Computed values

[PBEsol] ZnGeN2 (P3m1): computed bandgap energy = 0.00 eV; vs experimental value: ZnGeN2 (Pna21): band gap = 3.2 eV
[r²SCAN+D3(BJ)] Cs2PbCdBr6 (P4/mmm): computed Eg (direct) = 2.449 eV
[PET-OMat-S (machine-learned potential)] MnFeNi2 (I-4m2), +0.75% uniaxial strain along [100] (remark: not the ground state): E_strained − E_unstrained = 0.261 meV/atom, tension-positive uniaxial stress = 1.057 GPa
[GFN1-xTB (tight binding)] monoclinic WSeS (Cm), +2% biaxial strain in (001), no Poisson relaxation: E_strained − E_unstrained = 9.672 meV/atom, ⟨σ∥⟩ (tension positive) = 4.192 GPa
[r²SCAN+rVV10] tetragonal Ca3CdO4 (P4/mmm): computed bandgap energy = 2.38 eV
[r2SCAN] orthorhombic Fe2Ni (Cmme): net magnetization = 1.97 μB per atom
[PBEsol] hexagonal LaPrCl6 (P-6), (0001)-plane biaxial strain: +2.4%: net magnetization = 0.25 μB per atom
[r2SCAN] InTe, 2D sheet (remark: without LO-TO splitting): highest-frequency Γ mode without LO–TO splitting = 206 cm^-1
[HSE06] rhombohedral ordered Ga0.4In0.6As (R3m): computed bandgap energy = 0.41 eV
[PBE] cubic InI (Pm-3m): volume = 37.9 Å³ per atom; vs experimental value: InI (Cmcm): volume = 37.20 Å³/atom (diffraction)
[PET-OMat-S (machine-learned potential)] Co2IrNiAs2 (P-62m): volume = 13.1 Å³ per atom
[PBEsol] anatase-type SnO2 (I41/amd), uniaxial [110] strain of -3%: static dielectric constant κ = 9.5; vs experimental value: unstrained SnO2 (P42/mnm): static permittivity = 9 (ceramic)